Computed values

| Crystal | Symmetry | System | Theory | Remark | Result | experiment |
|---|---|---|---|---|---|---|
| MgZn₃Se₃Te | Cm, no. 8 | - | MACE-MPA-0 (machine-learned potential) | - | shear modulus (Hill average) 19.96 GPa; Young's modulus (Hill average) 52.49 GPa; highest zone-centre vibration of the computed cell 274.6 cm⁻¹; energy of mixing from Zn4Se3Te and Mg4Se3Te in the Cm structure 8.051 meV/atom; Poisson's ratio (Hill average) 0.315; longitudinal speed of sound in a polycrystal 3.988 km/s | - |
| Ga₃AlAs₂Bi₂ | Pmm2, no. 25 | with the lattice vectors of Ga₃AlAs₂Sb₂ | rSCAN | - | calculated band gap 0.0 eV | - |
| Ta₈Al₂SiGe | P422, no. 89 | - | r2SCAN-L | - | formation energy -0.3 eV per atom | - |
| wurtzite BeO | - | - | PBEsol+D3(BJ) | - | volume 7 Å³ per atom | volume 6.90 Å³/atom (diffraction) |
| zinc-blende HgSe | F4̄3m, no. 216 | under biaxial strain of -1% in the (111) plane | SCAN | - | volume 29 Å³ per atom | unstrained HgSe (F-43m): volume 27.98 Å³/atom (diffraction) |
| LiLuS₂ | R3̄m, no. 166 | - | PBEsol | - | hole mass (harmonic mean over directions) 0.822 m_e; shear modulus (Hill average) 36.68 GPa; Young's modulus (Hill average) 90.03 GPa; elastic constant C11 129.1 GPa; elastic constant C12 31.94 GPa | - |
| TiSiC₂ | P3m1, no. 156 | - | OFR2 | doubtful | electron effective mass 0.30 electron masses | - |
| AgCu₅ | Cmmm, no. 65 | - | PBEsol | - | bulk modulus 157 GPa | - |